{"formula": "MgSc6SnN8", "sg": "P-42m", "case": "Nb substituting for Sn, 1 in 4", "xc": "r2SCAN", "calculated widest gap near the Fermi level [eV]": 2.322, "calculated gap between filled and empty levels [eV]": 0.000}
{"formula": "Sr₂Sb₂O₂S₃", "sg": "C2/m, #12", "case": "chlorine incorporated on the sulfur sublattice (Cl(S)) (10-fold site), 1 in 9", "xc": "TASK", "calculated widest gap near the Fermi level [eV]": 1.250, "calculated gap between filled and empty levels [eV]": 0.000, "measured": "undoped Sr2Sb2O2S3 (P21/c): band gap = 2.44 eV (powder, diffuse reflectance)"}
{"formula": "ordered Hf₀.₅Zr₀.₅GeO₄", "sg": "Pm, #6", "case": "neutral zirconium on the hafnium site (Zr(Hf)), 48-atom cell", "xc": "HISS+SOC", "calculated widest gap near the Fermi level [eV]": 4.919, "calculated gap between filled and empty levels [eV]": 4.919}
{"formula": "Mg7CdGe4O16", "sg": "Cmm2", "case": "close pair", "xc": "PBEsol", "calculated widest gap near the Fermi level [eV]": 2.510, "calculated gap between filled and empty levels [eV]": 2.510}
{"formula": "Mg₂AgAlS₄", "sg": "I4̄2m, #121", "case": "calcium incorporated on the magnesium sublattice (Ca(Mg)), 1 in 16", "xc": "PBEsol", "calculated widest gap near the Fermi level [eV]": 2.296, "calculated gap between filled and empty levels [eV]": 2.296}
{"formula": "Sc₂GeSe₄", "sg": "I4₁/amd, #141", "case": "aluminum incorporated on the germanium sublattice (Al(Ge)), 1 in 4", "xc": "HSE06", "calculated widest gap near the Fermi level [eV]": 0.812, "calculated gap between filled and empty levels [eV]": 0.000}
{"formula": "ordered In₀.₂₅Ga₀.₅Al₀.₂₅P", "sg": "Amm2, #38", "case": "neutral aluminum on the indium site (Al(In)) (site 1 of 2), 32-atom cell", "xc": "PBEsol+D3(BJ)", "calculated widest gap near the Fermi level [eV]": 1.372, "calculated gap between filled and empty levels [eV]": 1.372}
{"formula": "Zn₄P₆N₁₂Se", "sg": "I4̄3m, #217", "case": "arsenic incorporated on the nitrogen sublattice (As(N)), 1 in 24", "xc": "DD-r2SCANH", "calculated widest gap near the Fermi level [eV]": 5.130, "calculated gap between filled and empty levels [eV]": 5.130}
{"formula": "Ca₆S₅", "sg": "C2/m, #12", "case": "neutral sulfur vacancy (V(S)) (site 3 of 3), 33-atom cell", "xc": "DD-r2SCANH", "calculated widest gap near the Fermi level [eV]": 1.991, "calculated gap between filled and empty levels [eV]": 1.008}
{"formula": "BiTeO₄", "sg": "Cc, #9", "case": "neutral tellurium vacancy (V(Te)) (3-fold site), 24-atom cell", "xc": "vdW-DF-cx", "calculated widest gap near the Fermi level [eV]": 1.024, "calculated gap between filled and empty levels [eV]": 0.291}
{"formula": "Ga₂Ti₂O₇", "sg": "P2₁/c, #14", "case": "neutral gallium on the titanium site (Ga(Ti)), 44-atom cell", "xc": "HSE06", "calculated widest gap near the Fermi level [eV]": 3.736, "calculated gap between filled and empty levels [eV]": 0.993, "net spin moment of the cell [μB]": 1, "largest spin moment on one atom [μB]": 0.659}
{"formula": "zinc telluride", "sg": "P6₄22, #181", "case": "chromium incorporated on the zinc sublattice (Cr(Zn)), 1 in 12", "xc": "HSE06", "calculated widest gap near the Fermi level [eV]": 0.808, "calculated gap between filled and empty levels [eV]": 0.808, "net spin moment of the cell [μB]": 4, "largest spin moment on one atom [μB]": 3.864, "measured": "undoped ZnTe (zinc blende, F-43m): band gap = 2.25 eV"}
{"formula": "ordered PbSe₀.₅Te₀.₅", "sg": "Pm, #6", "xc": "HSE06", "calculated widest gap near the Fermi level [eV]": 1.098, "calculated gap between filled and empty levels [eV]": 1.098, "measured": "PbSe0.5Te0.5 (alloy, Fm-3m): band gap = 0.3 eV (300 K, optical gap)"}
{"formula": "Cu2O", "sg": "Pn-3m", "xc": "r2SCAN+D3(BJ)-ATM", "calculated widest gap near the Fermi level [eV]": 0.817, "calculated gap between filled and empty levels [eV]": 0.817, "measured": "band gap = 2.0 eV (0 K)"}
{"formula": "Al₂₄GeP₁₅As₄Sb₄", "sg": "Cm, #8", "xc": "HSE06", "calculated widest gap near the Fermi level [eV]": 1.095, "calculated gap between filled and empty levels [eV]": 0.000}
{"formula": "InNbO4", "sg": "P2/c", "case": "Tl substituting for In, 1 in 4", "xc": "B3LYP", "calculated widest gap near the Fermi level [eV]": 4.432, "calculated gap between filled and empty levels [eV]": 4.432}
{"formula": "ordered AlAs₀.₇₅Sb₀.₂₅", "sg": "I4̄2m, #121", "case": "phosphorus incorporated on the arsenic sublattice (P(As)) (site 1 of 2), 1 in 15", "xc": "TASK", "calculated widest gap near the Fermi level [eV]": 2.071, "calculated gap between filled and empty levels [eV]": 2.071}
{"formula": "ordered Mg₀.₆₂₅Zn₀.₃₇₅O", "sg": "P3m1, #156", "xc": "PBEsol", "calculated widest gap near the Fermi level [eV]": 1.809, "calculated gap between filled and empty levels [eV]": 1.809}
{"formula": "Li₇TaO₆", "sg": "R3, #146", "xc": "LDA", "calculated widest gap near the Fermi level [eV]": 4.372, "calculated gap between filled and empty levels [eV]": 4.372}
{"formula": "Rb₃RhF₆", "sg": "P1̄, #2", "case": "titanium incorporated on the rhodium sublattice (Ti(Rh)), 1 in 4", "xc": "HSE06", "calculated widest gap near the Fermi level [eV]": 2.590, "calculated gap between filled and empty levels [eV]": 2.590, "net spin moment of the cell [μB]": 1, "largest spin moment on one atom [μB]": 0.754}
{"formula": "lithium hexafluoroantimonate(V)", "sg": "R3̄, #148", "case": "mercury incorporated on the lithium sublattice (Hg(Li)), 1 in 4", "xc": "r2SCAN", "calculated widest gap near the Fermi level [eV]": 3.552}
{"formula": "BeZn3Te4", "sg": "P-43m", "xc": "HSE06", "calculated widest gap near the Fermi level [eV]": 2.712, "calculated gap between filled and empty levels [eV]": 2.712}
{"formula": "tetragonal AGS", "case": "indium incorporated on the gallium sublattice (In(Ga)), 10% In", "xc": "HSE06", "calculated widest gap near the Fermi level [eV]": 2.143, "calculated gap between filled and empty levels [eV]": 2.143, "measured": "undoped AgGaS2 (chalcopyrite, I-42d): band gap = 2.76 eV"}
{"formula": "ordered BaSe₀.₅Te₀.₅", "sg": "P4/mmm, #123", "xc": "M06-SX", "calculated widest gap near the Fermi level [eV]": 2.564, "calculated gap between filled and empty levels [eV]": 2.564}
{"formula": "B₂NP", "sg": "P4̄m2, #115", "case": "neutral phosphorus on the nitrogen site (P(N)), 64-atom cell", "xc": "HSE06", "calculated widest gap near the Fermi level [eV]": 1.885, "calculated gap between filled and empty levels [eV]": 1.885}
{"formula": "LaOAt", "case": "sulfur incorporated on the oxygen sublattice (S(O)) in a sheet, 1 in 8", "xc": "HSE06", "calculated widest gap near the Fermi level [eV]": 4.138, "calculated gap between filled and empty levels [eV]": 4.138}
{"formula": "β-aluminium titanate", "sg": "Cmcm, #63", "xc": "DD-r2SCANH", "calculated widest gap near the Fermi level [eV]": 6.049, "calculated gap between filled and empty levels [eV]": 6.049}
{"formula": "silicon dioxide", "sg": "I4̄2d, #122", "case": "magnesium incorporated on the silicon sublattice (Mg(Si)), 1 in 16", "xc": "HSE06", "calculated widest gap near the Fermi level [eV]": 5.440, "calculated gap between filled and empty levels [eV]": 1.317, "net spin moment of the cell [μB]": 2, "largest spin moment on one atom [μB]": 0.394, "measured": "undoped SiO2 (amorphous, fused silica): band gap = 8.9 eV"}
{"formula": "Si₂Se", "case": "neutral selenium on the silicon site (Se(Si)) (next to 2 Se and 2 Si) in a sheet, 24-atom cell", "xc": "HSE12s", "calculated widest gap near the Fermi level [eV]": 0.581, "calculated gap between filled and empty levels [eV]": 0.581}
{"formula": "Al₂BP₂As", "sg": "P3m1, #156", "case": "antimony incorporated on the phosphorus sublattice (Sb(P)) (next to 1 B), 1 in 18", "xc": "GW (G0W0 from PBE)", "calculated widest gap near the Fermi level [eV]": 1.609, "calculated gap between filled and empty levels [eV]": 1.609}
{"formula": "2H-tungsten diselenide", "xc": "DSH", "calculated widest gap near the Fermi level [eV]": 1.707, "calculated gap between filled and empty levels [eV]": 1.707, "measured": "band gap = 1.2 eV (2H, bulk, indirect)"}
{"formula": "NbCl₃Br", "sg": "C2/m, #12", "case": "neutral bromine self-interstitial (Brᵢ), 30-atom cell", "xc": "HSEsol", "calculated widest gap near the Fermi level [eV]": 1.387, "calculated gap between filled and empty levels [eV]": 1.387, "net spin moment of the cell [μB]": 1, "largest spin moment on one atom [μB]": 0.426}